Simulation summary

| compound | space group | experiment | method | volume [Å³/atom] |
|---|---|---|---|---|
| orthorhombic AgSbS | Pnma, no. 62 | - | r²SCAN | 27.1 |
| tetragonal Ca3SnTe4 | P4/mmm, no. 123 | - | r²SCAN | 32.6 |
| monoclinic zinc diarsenide (ZnAs2) | P21/c, no. 14 | volume = 23.29 Å³/atom (diffraction) | HSE06 | 23.6 |
| olivine-type Mg2SiSe4 | - | - | r2SCAN+rVV10 | 23.1 |
| Ba2IrO6 | Fm-3m | - | r²SCAN | 15.2 |
| tetragonal Cu4Ag | I4/m, no. 87 | - | r²SCAN | 12.7 |
| rhombohedral Sc2AsSe | R-3m, no. 166 | - | PBEsol | 19.8 |
| Dy2BiFeO7 | Imma | - | r2SCAN+U | 12.7 |
| monoclinic Pb2Pa2O7 | Cc, no. 9 | - | r²SCAN | 17.4 |
| tetragonal CdIn16Ge7Te32 | I-4, no. 82 | - | HSEsol | 35.1 |
| cubic Pd12Au3Sb | Im-3m, no. 229 | - | r²SCAN | 15.6 |
| monoclinic N16PoS15F48 | Cm, no. 8 | - | HSE06+D3 | 16.1 |
| triclinic Ag8Ga7AlTe8S8 | P1, no. 1 | - | HSEsol | 25.0 |
| tetragonal In2AsP | P-4m2, no. 115 | - | r²SCAN | 27.1 |
| rhombohedral Rb3K3Zn4Sn3Se13 | R3m, no. 160 | - | r2SCAN+rVV10 | 35.6 |
| orthorhombic ZnInAsTe | Pmn21, no. 31 | - | HSE06 | 28.8 |
| monoclinic Y3BiSe2 | C2/m, no. 12 | - | r²SCAN | 26.4 |
| monoclinic GeSiTe3 | P21/c, no. 14 | - | r²SCAN | 36.4 |
| orthorhombic Sc5Te2 | Cmcm, no. 63 | - | PBEsol | 22.2 |
| triclinic lithium samarium double tungstate (LiSmW2O8) | P-1, no. 2 | - | r²SCAN | 12.7 |
| monoclinic Ca2Zr3O8 | C2/m, no. 12 | - | r²SCAN | 14.3 |
| hexagonal LaMg2 | P-62m, no. 189 | LaMg2 (Fd-3m): volume = 28.27 Å³/atom (diffraction) | r2SCAN+rVV10 | 29.1 |
| hexagonal HfMo31S64 | P-6m2, no. 187 | - | r2SCAN+rVV10 | 18.1 |
| tetragonal BST 50/50 (BaSrTi2O6) | I4mm, no. 107 | - | HSE06 | 12.4 |